Within LDA, La₂AuCoSb₄ in P4̄m2, tetragonal ((001) biaxial strain, ε = +0.75%) is found to have a magnetic moment of 0.19 μB per atom.
Within PBE+D3(BJ), LaOI in P4/nmm, tetragonal is found to have a softest optical mode frequency at q = 0 (negative if unstable) of 64.70 cm⁻¹, a mean electronic dielectric constant ε∞ of 5.009, a n∞ (orientational average) of 2.238 and a double refraction (ne − no) of -0.124.
HfNiGeSi in Pmn2₁, orthorhombic ((010) biaxial strain, ε = +1.2%) was studied in AM05, where its electronic density of states near the Fermi level (within about 0.2 eV) equals 0.342 states/eV per atom.
Cr2OTeBr2 in Pmm2 was studied in PBE, where its electronic density of states near the Fermi level (within about 0.2 eV) equals 0.545 states/eV per atom, its spin polarization near EF equals 90.17 % and its max. atomic spin moment ms equals 4.064 μB.
MnS₂ in Pnnm, orthorhombic ((001) biaxial strain, ε = +3%) was studied in SevenNet-l3i5 (machine-learned potential), where its energy difference ΔE with respect to the unstrained lattice equals 12.84 meV per atom and its mean in-plane normal stress in the tension-positive convention equals 4.516 GPa.
When Ga2AlN3 (alloy, P63mc) is measured, the band gap is 4.09 eV (film, photoluminescence peak). Within HSE06@PBE, Ga2AlN3 in Cm is found to have a calculated energy band gap of 3.90 eV.
A sheet of GeC (+0.8% uniaxial strain along a shortest lattice vector) was studied in PBE+D3, where its VBM depth below vacuum equals 4.46 eV.
Within PET-MAD-S 1.6 (machine-learned potential), Zr₃Cu₂Zn in Fd3̄m, cubic (at a pressure of 3 GPa) is found to have a volume of 16.9 Å^3/atom.